Calculated properties

crystal  symmetry  case  functional  remark  result  measured
tetragonal hafnia  -  +3% axial strain in the [001] direction  PBEsol  -  computed E_g (direct) 4.672 eV  unstrained HfO2 (phase not stated): smallest direct gap = 5.9 eV
Zn5S3Se2  R3m  applied [0001]–[1-100] shear of +1.5%  PBEsol  -  computed energy band gap 1.50 eV  -
Cr3GaB4  Pmmm  -  PET-OMat-S (machine-learned potential)  -  bulk elastic modulus 217 GPa  -
PbSi7C8  P3m1  8 GPa  LDA  -  a-axis lattice constant 3.100 angstrom; unit-cell edge length c 20.48 angstrom; volumetric mass density 4.870 g/cm3; average distance from each atom to its closest neighbor 1.869 angstrom; shortest bond length from C to its first coordination sphere 1.801 angstrom; maximum first-shell C–neighbour separation r_max 1.891 angstrom  -
CuAl5Se8  F-43m  -  optB88-vdW  -  ΔH_f -0.87 eV per atom  -
GaAl2P3  Cmc21  ordered Cmc21 structure with 56% unlike-atom pairs  PBE+D3  -  computed energy band gap 1.77 eV  -
NbWSi4  C2/m  -3% biaxial strain in the (001) plane, other dimensions held  PBEsol  -  computed energy band gap 0.00 eV  -
LaPb2NbO6  Amm2  under biaxial strain of -1.5% in the (001) plane  HSE06@PBE  -  computed energy band gap 3.92 eV  -
InGaN2  Cm  -  HSE06@PBE  -  computed energy band gap 1.50 eV  In0.5Ga0.5N (alloy, wurtzite, P63mc): band gap = 1.75 eV (film, 295 K, optical absorption)
CaHf2O5  Cmcm  -  r2SCAN  -  volumetric mass density 6.886 g/cm3; average distance from each atom to its closest neighbor 2.046 angstrom; a-axis lattice constant 3.944 angstrom; lattice parameter b 10.69 angstrom; unit-cell edge length c 10.91 angstrom; average Hf-site bond length (first coordination sphere) 1.968 angstrom  -
Ge2Bi2Te5  Cm  -  PET-OMat-S (machine-learned potential)  -  average volume per atom 34.2 Å^3/atom  -
MnCoP  Pnma  -2.25% biaxial strain in the (001) plane, other dimensions held  PBE  -  computed energy band gap 0.00 eV  -
B2 MgAg  Pm-3m  -  LDA  -  bulk elastic modulus 82 GPa  bulk modulus = 66.2 GPa (single crystal, 250 K, adiabatic)
PtNi7Si8  Cm  7.5 GPa  PBE  -  maximum first-shell Si–neighbour separation r_max 2.763 angstrom; ΔV/V -3.987 %  -
WNi  P4/mmm  under biaxial strain of +1.6% in the (001) plane  rSCAN  doubtful  E_strained − E_unstrained 7.984 meV atom⁻¹  -
Li2CdSb  Fm-3m  -  PET-MAD-S 1.6 (machine-learned potential)  -  ΔH_f -0.44 eV per atom  -
ScSbSe2Te2  P-6m2  -  rev-vdW-DF2  -  average volume per atom 28.6 Å^3/atom  -
Li2CdZnF6  R3  -1.5% biaxial strain in (11-20), no Poisson relaxation  SevenNet-l3i5 (machine-learned potential)  -  E_strained − E_unstrained 2.007 meV atom⁻¹; mean in-plane stress σ_∥ (positive = tensile) -1.876 GPa  -
SnNbMoSe6  P3m1  8 GPa  vdW-DF-cx  -  average volume per atom 20.1 Å^3/atom  -
Mo6InAs  Pm-3  -  PBE  -  average volume per atom 16.0 Å^3/atom  -
GaAlSe3  Pmn21  -  MACE-MPA-0+D3(BJ) (machine-learned potential)  -  wavenumber of the lowest-lying optical phonon at the Brillouin zone centre (negative if imaginary) -56.36 1/cm  -
Bi2SbGaTe6  Cm  under biaxial strain of +1% in the (100) plane  rev-vdW-DF2  -  average volume per atom 32.8 Å^3/atom  -
Ag2In2IClBr2  P4mm  -  PBEsol  -  wavenumber of the lowest-lying optical phonon at the Brillouin zone centre (negative if imaginary) 12.36 1/cm  -
Tl2TeCl6  Fm-3m  at 1 GPa  PBEsol  -  average volume per atom 26.2 Å^3/atom  Tl2TeCl6 (Fm-3m) at ambient pressure: volume = 28.68 Å³/atom (diffraction)
MgCd2Zn3O6  C222  under biaxial strain of +0.5% in the (010) plane  PBE  -  a-axis lattice constant 4.824 angstrom; lattice parameter b 14.23 angstrom; unit-cell edge length c 4.819 angstrom; volumetric mass density 5.433 g/cm3; average distance from each atom to its closest neighbor 2.042 angstrom; shortest bond length from Zn to its first coordination sphere 2.016 angstrom  -
In2TeSe  R3m  at 8 GPa  LDA  -  average volume per atom 25.8 Å^3/atom  -
HgZnSTe  R3m  -  Stillinger-Weber (force field)  -  elastic stiffness constant C44 21.02 GPa  -
cuprous bromide-IV  -  -  r2SCAN+D3(BJ)  -  average volume per atom 21.2 Å^3/atom  CuBr (F-43m): volume = 23.03 Å³/atom (diffraction)
MgZn5O6  R3  -  MACE-MPA-0 (machine-learned potential)  -  average volume per atom 12.4 Å^3/atom  -
antimony(III) telluride  -  2D sheet  LDA  -  computed E_g (direct) 0.759 eV  -
LiAgCo2O4  P63/mmc  -  PBE+U  -  average volume per atom 10.6 Å^3/atom  -
Er2Ni2AlGe4  Cmce  -  PBE  -  average volume per atom 17.1 Å^3/atom  -